Computed values

Ag2CdGeSe2S2 (P1)
functional: r2SCAN
average volume per atom: 24.6 Å3/atom

Ta3Ti3Ge2Si (P-62m)
functional: r2SCAN
average volume per atom: 16.0 Å3/atom

ordered Hg0.5Zn0.5Se0.375S0.625 (P1)
functional: r2SCAN
average volume per atom: 23.7 Å3/atom

ZrTa3C4 (I4/mmm)
functional: GAM
average volume per atom: 11.3 Å3/atom

Ga2BP3 (P3m1), -1.5% biaxial strain in the (0001) plane
functional: PBEsol
average volume per atom: 16.7 Å3/atom

ordered Zn0.5Hg0.5Se0.75Te0.25 (P3m1)
functional: Stillinger-Weber (force field)
average volume per atom: 26.7 Å3/atom

In2Ga5N4As3 (Cm)
functional: PET-OMAD-S (machine-learned potential)
average volume per atom: 16.6 Å3/atom

ordered Rb0.8K0.2H (R-3m)
functional: LDA
average volume per atom: 22.6 Å3/atom

NiAu (P4/nmm), at 2 GPa
functional: PET-OMat-S (machine-learned potential)
average volume per atom: 14.2 Å3/atom

HgSb2S4 (C2/m)
functional: r2SCAN+rVV10
average volume per atom: 25.0 Å3/atom

CsCl-type FeSi, at 6 GPa
functional: TM
average volume per atom: 10.0 Å3/atom

SrPd2Al3 (P6/mmm)
functional: r2SCAN+rVV10
average volume per atom: 18.7 Å3/atom

SO2 (Ama2)
functional: PBEsol
average volume per atom: 14.7 Å3/atom
measured: SO2 (Aea2): volume = 18.45 Å³/atom (143 K, diffraction)

K2B2ZrO6 (R-3m)
functional: HSE06
average volume per atom: 13.1 Å3/atom
measured: volume = 12.83 Å³/atom (diffraction)

B3Al2N3P2 (R3m)
functional: PBEsol
average volume per atom: 10.1 Å3/atom

ordered MgZn0.25Cd0.75Ga (P-43m)
functional: PET-OMAD-S (machine-learned potential)
average volume per atom: 21.2 Å3/atom